DFT results

half-Heusler TiCoSb in F-43m (ε_[110] = -1%, uniaxial) was studied in sX-LDA, where its calculated E_g equals 0.51 eV.
Within DFT-HSE06, rock salt SnTe in Fm-3m is found to have a calculated E_g of 0.28 eV. Experiment gives it a band gap of 0.18 eV.
RbAgS in P-6m2 was studied in DFT-HSE06, where its calculated E_g equals 1.27 eV.
RbMgH2F in P4/mmm was studied in DFT (LDA), where its calculated E_g equals 2.51 eV.
TiCoAuGa in I-4m2 (at 4 GPa) was studied in DFT-r2SCAN, where its calculated E_g equals 0.00 eV.
In3AlPNSb2 in Pm was studied in HSE12s, where its calculated E_g equals 0.00 eV.
Zr2PdSb3 in P-4m2 (-1.5% biaxial strain in the (001) plane) was studied in DFT-PBEsol, where its calculated E_g equals 0.00 eV.
Within MN12-SX, 1T-NbS2 is found to have a calculated E_g of 0.00 eV. Measurements on NbS2 (2H, P63/mmc) find a band gap of 0 eV (a metal, no gap).
Within DFT-HSE06, Li2In2Se3Te in C2 is found to have a calculated E_g of 2.37 eV.
Within DFT-PBEsol, Ni5GeSn in P4/mmm is found to have a calculated E_g of 0.00 eV.
LaSF in P-6m2 was studied in DFT-PBEsol, where its calculated E_g equals 1.44 eV. When LaSF (P4/nmm) is measured, the band gap is 2.71 eV (powder, diffuse reflectance).
CaYNi2As2 in P-3m1 was studied in MS1, where its calculated E_g equals 0.00 eV.
Within MGGAC, NbSbO5 in P4/n is found to have a calculated E_g of 2.97 eV.
GeO2 in I4/m was studied in DFT-HSE06, where its calculated E_g equals 4.97 eV. Experiment gives GeO2 (rutile, P42/mnm) a band gap of 4.68 eV (10 K, optical absorption).
CoAlSb in F-43m was studied in DFT (LDA), where its calculated E_g equals 0.00 eV.
tungstenite (WS2) in P63/mmc ((0001) biaxial strain, ε = -1%) was studied in r2SCAN+rVV10, where its calculated E_g equals 1.13 eV. When unstrained WS2 (P63/mmc) is measured, the band gap is 1.35 eV (indirect, bulk).